Simulation summary

cesium hexafluoronickelate(IV) in Fm-3m, #225; LDA; atomic volume: 17.1 Å³/atom
Au2BiScSe4 in Amm2, #38; PBEsol; atomic volume: 26.4 Å³/atom
C14H8N2Se3 in Pca21, #29, at 8 GPa; PET-OMat-S+D3(BJ) (machine-learned potential); atomic volume: 9.3 Å³/atom; vs experiment: C14H8N2Se3 (Pca21) at ambient pressure: volume = 12.67 Å³/atom (296 K, diffraction)
Rb2LiAsF6 in Fm-3m; PBEsol; atomic volume: 14.6 Å³/atom
Ge5Se5S in Cm; SOGGA; atomic volume: 21.0 Å³/atom
Ti3Ru2Fe in P4/mmm, at 3 GPa; MACE-MPA-0 (machine-learned potential); atomic volume: 13.9 Å³/atom
Ga5La3Pt in P-62m, #189; PBEsol; atomic volume: 21.8 Å³/atom
InB3P4 in Cm; MS1; atomic volume: 19.2 Å³/atom
CZTS in I-4, #82, +1.6% biaxial strain in the (110) plane; r2SCAN; atomic volume: 20.2 Å³/atom; vs experiment: unstrained Cu2ZnSnS4 (I-4): volume = 20.02 Å³/atom (293 K, diffraction)
Ga2O7Si2 in C2/m, #12, -2.4% uniaxial strain along [001]; r2SCAN; atomic volume: 10.3 Å³/atom
CHf4O in Imma, #74; HSE06; atomic volume: 15.8 Å³/atom
scandium pyrogermanate in C2/m, #12, at 9 GPa; r2SCAN; atomic volume: 11.9 Å³/atom
CdI6Mg2 in C2/m, #12; rev-vdW-DF2; atomic volume: 35.0 Å³/atom
stannite copper cadmium tin sulfide, +1% uniaxial strain along [110]; r2SCAN; atomic volume: 21.3 Å³/atom
Cl6CsHgIn in P312, #149; PET-OMat-S (machine-learned potential); atomic volume: 35.8 Å³/atom
Hf2N7Ti3V2 in R3m, #160; r2SCAN; atomic volume: 9.9 Å³/atom